compound	symmetry	system	measured	functional	remark	result
CsBi4Te6	C2/m, No. 12	-1% (100) biaxial strain	unstrained CsBi4Te6 (C2/m): volume = 36.49 Å³/atom (293 K, diffraction)	r2SCAN	-	volume 37.6 Å³ per atom
Co6IrGe4	P3m1, No. 156	-	-	vdW-DF2	-	magnetic moment 0.36 μB per atom
SrGaTaO5	C2/c, No. 15	uniaxial [010] strain of +1.5%	-	r2SCAN	-	volume 13.8 Å³ per atom
Al2NP	R3m, No. 160	at 2 GPa	-	LC-ωPBE	doubtful	calculated smallest direct gap 5.315 eV
Zr3Co3Zn2Hg	Amm2	Amm2 order with 33% unlike pairs	-	r2SCAN	-	volume 16.0 Å³ per atom
TlGa2	I4/mmm	-	-	LDA	-	formation energy 0.10 eV per atom
W3MoO12	I4mm	-1.2% uniaxial strain along [100]	-	PET-OMAD-S (machine-learned potential)	-	volume 13.8 Å³ per atom
Nb3W2	I4/mmm, No. 139	-	-	PET-MAD-S 1.6 (machine-learned potential)	-	elastic constant C44 44.48 GPa; Poisson's ratio (Hill average) 0.358; longitudinal speed of sound in a polycrystal 4.151 km/s; transverse speed of sound in a polycrystal 1.952 km/s; elastic Debye temperature 253.0 K
Mg3CrO6	R3, No. 146	-	-	mBJ	-	median energy of the optical transitions 3.243 eV
VWB4	Pmmm, No. 47	under uniaxial strain of +2% in the [100] direction, other dimensions fixed	-	PBEsol	-	density of states within about 0.2 eV of the Fermi level 0.450 states/eV per atom; energy relative to the unstrained cell 6.336 meV/atom; uniaxial stress, positive in tension 12.15 GPa
β-GaSe	-	-	band gap = 2.0 eV	r2SCAN	-	calculated band gap 1.48 eV
C4H5BrN2O	P-1, No. 2	at 1 GPa	-	r2SCAN+D3(BJ)	-	longest distance from H to its first shell of neighbours 1.092 Å; change in volume -6.864 %